Computed values

| crystal | symmetry | functional | result | observed |
|---|---|---|---|---|
| monoclinic SnBaSi5N8 | Cm | HSE06 | energy of formation -1.02 eV per atom | - |
| MgTe | Fm-3m | r2SCAN+rVV10 | volume 26.0 Å³ per atom | MgTe (P63mc): volume 33.00 Å³/atom (diffraction) |
| Ca<sub>4</sub>Ga<sub>6</sub>O<sub>13</sub> | No. 217 | HSE06 | calculated least direct gap 4.90 eV; calculated band gap with spin-orbit coupling 4.80 eV; density 3.58 g/cm³; energy above competing phases 34 meV/atom | - |
| Na<sub>2</sub>Ca<sub>11</sub>Mg<sub>21</sub>Ga<sub>2</sub>O<sub>36</sub> | No. 156 | PBE0 | calculated band gap 5.26 eV | - |